DFT results

Within DFT-r2SCAN, K3NaO8Ru2 (C2/c) is found to have an atomic volume of 16.5 Å³/atom.

Pd2Cu9Zn5Sb2 (P4mm) was studied in DFT-r2SCAN, where its ΔEf equals -0.15 eV atom⁻¹.

Within G0W0 from r²SCAN, BNa3O3 (P2_1/c) is found to have a minimum vertical band gap from one-shot GW with spin-orbit coupling of 6.74 eV and a calculated difference between the direct and fundamental band gaps (G0W0+SOC) of 0.11 eV.

Within r²SCAN+rVV10, a Bi3Sr4(110) slab (I-43d) is found to have a γ_surf of 0.70 J m-2.

Ag2Si3O7 (Cmc21) was studied in DFT-HSE06, where its calculated direct gap Eg^dir equals 3.38 eV and its calculated Eg^SOC equals 3.04 eV.

The (101) surface of ScHf5Pd16Si7 (I4mm) was studied in DFT-r2SCAN, where its γ_surf equals 1.80 J m-2.

O6Sc3Y (Ia-3) was studied in HSEsol, where its atomic volume equals 12.3 Å³/atom.

Within DFT-r2SCAN, a Bi2PdPt(010) slab (Cmcm) is found to have a γ_surf of 0.27 J m-2.

Be3Se2Te (I-4m2) was studied in DD-r²SCANH with spin-orbit coupling, where its calculated bandgap equals 3.11 eV.

Within DFT-r2SCAN, Gd2S3 (Pnma) is found to have an incompressibility of 82 GPa.

Within DFT-r2SCAN, Al3HfScV (R3m) is found to have a maximum local magnetic moment of 1.97 Bohr magnetons, a saturation magnetic polarisation Js of 0.00 T, an absolute DOS spin polarization at EF of 0.00 % and a FM stabilisation energy against the most favourable competing order of -193 meV per magnetic atom.

Within an optimally tuned hybrid (PBE-based), CuBS2 (I-42d) is found to have an optimally tuned αSR of 24.3 % and a Wannier function spread (tuning orbital) of 3.99 Å².

Within DFT-HSE06, Co2LaO8PrSrTh (Pma2) (remark: 4f levels left out) is found to have a calculated bandgap of 3.05 eV.

Mg4N12Ti7 (C2) was studied in DFT-r2SCAN, where its incompressibility equals 197 GPa.

Within r²SCAN+rVV10, a CF2O4S(110) slab (P-42_1m) is found to have a γ_surf of 0.12 J m-2.

The (010) surface of LaCeN3 (Cmcm) was studied in DFT-r2SCAN, where its γ_surf equals 0.91 J m-2.

DyNaO2 (I4_1/amd) was studied in r²SCANh, where its ΔEf equals -3.08 eV atom⁻¹.

Within DFT-r2SCAN, InSe8Ta4 (R3m) (remark: the magnetic order is undecided) is found to have a maximum local magnetic moment of 0.23 Bohr magnetons, a saturation magnetic polarisation Js of 0.04 T and a FM stabilisation energy against the most favourable competing order of 0.0 meV per magnetic atom.

Within DFT-r2SCAN, a ThCr2Si2-type Co2Si2Sr(105) slab (treated as non-magnetic) is found to have a work function φ of 2.93 eV.

HfSSe3Ti (Pm) was studied in DFT-HSE06, where its magnetic moment equals 0.00 μ_B/atom.

Within DFT-r2SCAN, InSbSe (Pm) is found to have a high-frequency dielectric constant ε∞ (r2SCAN) of 7.80.

FeMnTi2 (Fm-3m) was studied in DFT-r2SCAN, where its ΔEf equals -0.15 eV atom⁻¹.

Experiment gives LaS (phase not stated) a work function of 3.73 eV (1500 K, thermionic emission). a rock salt LaS(100) slab (Fm-3m) was studied in r²SCAN+rVV10, where its work function φ equals 2.13 eV.

In the lab, CsMgPO4 (Pnma) shows a volume of 17.02 Å³/atom (293 K, diffraction). Within DFT-HSE06, CsMgPO4 (Pnma) is found to have an atomic volume of 17.5 Å³/atom.